Simulation summary

In the lab, RuP4 (P-1) shows a band gap of 0.64 eV (h, triclinic, powder, 400 to 550 K, thermal gap, twice the resistivity activation energy, resistivity vs temperature). According to r2SCAN+rVV10, beta-ruthenium tetraphosphide has a calculated Eg of 1.3 eV. Experiment gives Na2Ga2GeS6 (Fdd2) a band gap of 3.1 eV (orthorhombic). At the G0W0 from PBE level, Na2Ga2GeS6 (space group Fdd2) (on the r2SCAN structure) shows a calculated Eg of 4.2 eV. At the PBE0 level, calcite-type nickel carbonate shows a calculated Eg of 6.2 eV. At the r2SCAN0 level, GdCd4O(BO3)3 (space group Cm) shows a calculated Eg of 4.9 eV. At the revPBE level, dolomite (calcium magnesium carbonate) shows a calculated Eg of 5.1 eV. Experimentally, Dy2S3 (Pnma) has a band gap of 1.77 eV (orthorhombic). According to G0W0 from HSE06, α-dysprosium(III) sulfide (with r2SCAN cell and atomic positions) (remark: 4f levels left out) has a calculated Eg of 2.1 eV. According to PBE0, half-Heusler PtSnTi has a calculated Eg of 2.0 eV. In experiments on GeS3Sn (P21/c), the band gap is 2.23 eV. According to LC-ωPBE, GeS3Sn (space group P21/c, no. 14) (structure from r2SCAN with the rVV10 vdW correction) has a calculated Eg of 6.6 eV. According to G0W0 from HSE06, Cs2Sb (space group Pnma, no. 62) (structure from r2SCAN with the rVV10 vdW correction) has a calculated Eg of 1.3 eV. In experiments on KH3Se2O6 (Pbcn), the optical gap is 4.9 eV (single crystal, 298 K, approximate value, optical absorption edge). At the DFT (PBE) level, KH3Se2O6 (space group Pbcn) shows a calculated Eg of 4.7 eV. At the HSE06 hybrid DFT level, ClNa3O4W (space group P4/nmm, no. 129) shows a calculated Eg of 6.3 eV. At the PBE0 level, Co3Al2Si3O12 (space group Ia-3d) shows a calculated Eg of 5.8 eV. As measured, Cs2ZnGe3S8 (phase not stated) has a band gap of 3.32 eV. At the DD-RSH-CAM with r2SCAN's spin-orbit coupling level, Cs2ZnGe3S8 (space group P21/c) (on the r2SCAN+rVV10 structure) (remark: it relaxed far from the starting structure) shows a calculated Eg of 4.2 eV. According to HSE06 hybrid DFT, K2CuNbS4 (space group Fddd) (on the r2SCAN+rVV10 structure) has a calculated Eg of 3.0 eV. Experiment gives RbCl (Fm-3m) a band gap of 8.3 eV. According to G0W0 from HSE06, rock salt rubidium chloride (space group Fm-3m, no. 225) (structure from r2SCAN with the rVV10 vdW correction) has a calculated Eg of 8.6 eV. As measured, CeO2 (Fm-3m) has a band gap of 3.2 eV (bulk). According to RPBE, fluorite ceria has a calculated Eg of 1.8 eV. According to evGW0, BiCdClO2 (space group P21/m, no. 11) (structure from r2SCAN with the rVV10 vdW correction) has a calculated Eg of 4.8 eV. As measured, RuAs2 (Pnnm) has a band gap of 0.69 eV (powder, temperature-dependent resistivity). At the r2SCANh level, marcasite-type ruthenium diarsenide shows a calculated Eg of 1.0 eV. According to LC-ωPBE, In4P6S18 (space group P21/c, no. 14) (structure from r2SCAN with the rVV10 vdW correction) has a calculated Eg of 7.5 eV. As measured, BaSe (Fm-3m) has a band gap of 3.42 eV (NaCl structure, 2 K, indirect, X-Gamma). At the MS2 level, rock-salt BaSe (space group Fm-3m) shows a calculated Eg of 2.3 eV. As measured, CaTaO2N (alloy, Pnma) has a band gap of 2.48 eV (diffuse reflectance). At the QSGW with the vertex level, calcium tantalum oxynitride (CaTaO2N) (space group Pmc21, no. 26) (with r2SCAN cell and atomic positions) shows a calculated Eg of 3.3 eV. Measurements on InKSe2 (C2/c) find a band gap of 2.71 eV (film, UV/visible spectroscopy). According to DFT (PBEsol), InKSe2 (space group C2/c, no. 15) has a calculated Eg of 1.5 eV. When SrGa2O4 (phase not stated) is measured, the optical gap is 4.7 eV (optical absorption). According to r2SCAN+rVV10, strontium gallate (SrGa2O4) (space group P21/c, no. 14) has a calculated Eg of 3.8 eV. At the HSE06+D3 level, calcium metavanadate (CaV2O6) (space group C2/m, no. 12) shows a calculated Eg of 4.6 eV.